[SG4] 4H-germanium, -1.6% uniaxial strain parallel to [11-20] (remark: without LO-TO splitting): highest optical phonon frequency at Γ = 290 cm⁻¹; vs lab value: unstrained Ge (diamond cubic, Fd-3m): highest zone-centre phonon 300.5 cm⁻¹ (300 K, micro-Raman spectroscopy)
[PBEsol+SOC] MoSi2-type Au2Al, +1% equibiaxial strain in (001), other strain components zero (remark: without LO-TO splitting): highest optical phonon frequency at Γ = 187 cm⁻¹
[SevenNet-0 (machine-learned potential)] hexagonal Gd2O2S (P-3m1) (remark: without LO-TO splitting): highest optical phonon frequency at Γ = 414 cm⁻¹
[GGA-PBEsol] MgCd3S4 (P3m1, #156) (remark: without LO-TO splitting): highest optical phonon frequency at Γ = 356 cm⁻¹